## HfNbSe4 in P2/m
PBEsol+DMFT results
largest persistent d-electron local moment in the paramagnet: 0.237 μB
largest instantaneous d-electron local moment: 1.707 μB
quasiparticle mass enhancement 1/Z: 1.132

## BiBr6Li2Tl in R-3, rhombohedral
hybrid DFT (HSE06) results
E_form: -1.23 eV/atom

## GaIrSrZn in R3m, rhombohedral
DFT (PBEsol) results
remark: doubtful
ωp ∥ c: 1.988 eV
ρλ product along [001]: 43.31 10⁻¹⁶ Ω m²

## BaBi2Mn2 in I4/mmm, tetragonal, external pressure of 1 GPa
HISS results
volume per atom: 30.3 Å³ per atom

## Cu2Al2Se3Te in C2
SCAN results
remark: doubtful: it includes the strain energy of another functional's geometry
E_form: -0.62 eV/atom

## Al2B4N3P3 in C222, orthorhombic, [100] axis strained uniaxially by +3%
MN12-SX results
calculated smallest direct gap: 1.471 eV

## A15 Nb3Rh, ε_biax = +1.5% in the (001) plane
DFT (PBEsol) results
remark: without LO-TO splitting
highest optical phonon frequency at Γ: 288 cm^-1

## ordered In0.2Al0.8As0.2Sb0.8 in R3m, rhombohedral, [11-20] axis strained uniaxially by +1.5%
CHGNet 0.3.0 (machine-learned potential) results
remark: without LO-TO splitting
highest optical phonon frequency at Γ: 264 cm^-1

## F6GeInLi in P312, trigonal
PET-MAD-S 1.6 (machine-learned potential) results
lowest zone-centre optic mode frequency (negative when imaginary): 46.46 cm^-1

## AgNi4Zr in F-43m, cubic, ε_biax = +1.2% in the (001) plane
DFT-LDA results
volume per atom: 12.5 Å³ per atom

## BaCO3 in R32, rhombohedral
DFT (r2SCAN) results
volume per atom: 17.0 Å³ per atom
experiment: BaCO3 (Pnma): volume = 15.22 Å³/atom (diffraction)

## Hg5S2Se3 in R3m
DFT (r2SCAN) results
mass per unit volume: 7.702 g cm⁻³
average nearest-neighbor distance ⟨dNN⟩: 2.618 Å
a-axis length: 4.298 Å
unit cell dimension c: 52.73 Å
average Hg-site bond length (4 nearest neighbors): 2.634 Å